Calculated properties

Task: estimate the PBEsol result for KCN₆O₂ in #2 (remark: doubtful).
Answer: electron effective mass 2.67 m_e

Q: What does HSE12s give for the (100) surface of Ag2SiS3 in Cmc21 (17.1 Å film)?
A: The CBM depth below vacuum is 3.60 eV.

Q: What does PET-MAD-S 1.6 (machine-learned potential) give for Cs₂SiF₂Br₂Cl₂ in #69?
A: The mean atomic volume is 30.0 Å3/atom.

Task: estimate the HSE06 result for a (100) film of PtSiS (about 9 Å thick).
Answer: calculated band gap 0.63 eV

Q: What does HSE06 give for V_{Nb}⁰ in RuMoNb₂ in #123 (32-atom simulation cell)?
A: The density of states within about 0.4 eV of the Fermi energy is 0.429 states/eV per atom.

Q: What does HISS give for Ptᵢ⁰ in PtZr₆Ge₂ in #157 (27-atom simulation cell)?
A: The density of states within about 0.4 eV of the Fermi energy is 0.581 states/eV per atom.

Task: estimate the MS-B86bl result for Ti_{Al} in D03 AlCu₃ (site fraction 1/8) (remark: doubtful: it includes the strain energy of another functional's geometry).
Answer: substitutional energy 1.01 eV

Task: estimate the r2SCAN+D3(BJ) result for Ni₅AsTe₂ in #139.
Answer: density of states within about 0.2 eV of the Fermi energy 0.665 states/eV per atom

Q: What does PBEsol give for a (0001) film of IrZn2Ge (about 8 Å thick (on the ordered crystal's own axes))?
A: The density of states within about 0.2 eV of the Fermi energy is 0.224 states/eV per atom.

Q: What does PBEsol give for Au_{Pd} (site 1 of 2) in D022 Pd₃Nb (site fraction 1/27)?
A: The substitutional energy is 0.33 eV.

Q: What does PBEsol give for the (100) surface plane of Al₇Mg₂Ca₃ in #12 (slab thickness = 4.6 Å)?
A: The work function Φ is 3.48 eV.

Q: What does HSE06 give for Sn_{Ti} in Ti₂Ba₃O₆ in #139 (site fraction 1/6) (remark: doubtful: the average over energy may be far from the value at the Fermi level itself, and can even change the other way)?
A: The density of states within about 0.4 eV of the Fermi energy is 0.143 states/eV per atom.

Task: estimate the HISS result for the (110) surface of SrHN in I4mm (10.6 Å film).
Answer: valence band maximum below the vacuum level 3.24 eV

Q: What does PBEsol give for IrPtNi2Al4 in Cm?
A: The density of states within about 0.4 eV of the Fermi energy is 0.435 states/eV per atom.

Task: estimate the r²SCAN result for Cl_{O} (6-fold site) in Ca₄O₃F₂ in #12 (site fraction 1/9) (remark: doubtful: two programs disagree under PBEsol).
Answer: net spin magnetic moment per cell 1 Bohr magnetons

Task: estimate the HSE06 result for Sn₂Pb₂S₃Te in #2 (remark: doubtful: it includes the strain energy of another functional's geometry).
Answer: formation enthalpy -0.40 eV per atom

Q: What does r²SCAN give for the (0001) surface plane of Ga₂Mg in #194 (slab thickness = 13.6 Å) (remark: doubtful)?
A: The density of states within about 0.2 eV of the Fermi energy is 0.368 states/eV per atom.

Q: What does MS0 give for V_{Fe}⁰ (site 2 of 4) in AlFe₈Ti₃ in #160 (36-atom supercell, referenced to the pure elements) (remark: doubtful: it includes the strain energy of another functional's geometry)?
A: The E_form is 2.36 eV.

Q: What does r²SCAN give for the (110) surface of In8Sn in I4/mmm (6.8 Å film)?
A: The work function Φ is 4.18 eV.

Q: What does HSE06 give for barium orthovanadate in #166?
A: The calculated widest band gap in the vicinity of the Fermi level is 5.347 eV and the calculated HOMO-LUMO energy gap ΔEHL is 5.347 eV.
When Ba3V2O8 (R-3m) is measured, the band gap is 3.8 eV (powder, diffuse reflectance).

Q: What does HSE06 give for Zn₃La₂Ge in #25?
A: The density of states within about 0.4 eV of the Fermi energy is 0.633 states/eV per atom.

Q: What does r2SCAN+SOC give for the (112̄0) surface plane of ZnAgAu₂ in #166 (slab thickness = 8.6 Å)?
A: The work function Φ is 4.45 eV.

Q: What does r²SCAN give for the (100) surface plane of Ir₂LaGeP in #129 (slab thickness = 6.2 Å)?
A: The ⟨dNN⟩ is 2.547 angstrom, the separation of the film's two opposite outermost atomic planes is 4.561 angstrom and the shortest interatomic contact is 2.302 angstrom.

Q: What does r²SCAN give for the (100) surface of Ir2CuO6 in P42/mnm (6.7 Å film)?
A: The E_surf is 1.73 J/m2.